Calculations on Re3CoSi4 (space group R3) with r2SCAN yield a ΔHf of -0.32 eV per atom.

With r2SCAN, we obtain for Ca4YSb3 (space group P-31m) a ΔHf of -1.11 eV per atom.

As measured, Ni2CuAl (alloy, Pm-3m) has a formation enthalpy of -155.6 kJ/mol (high-temperature direct reaction calorimetry). With r2SCAN, we obtain for Ni2CuAl (space group P4/mmm) a ΔHf of -0.39 eV per atom.

Calculations on MnScHf3N5 (space group R3m, #160) with r2SCAN yield a ΔHf of -1.74 eV per atom.